Computed values

DFT (r2SCAN) predicts that FePt (space group Pmma) has a formation energy of -0.3 eV/atom. In experiments on FePt (P4/mmm), the formation enthalpy is -46 kJ/mol (high-temperature direct synthesis calorimetry).

MS-B86bl gives KMgCuS2 (space group P2/c) (remark: doubtful: it includes the strain energy of another functional's geometry) a formation energy of -1.0 eV/atom.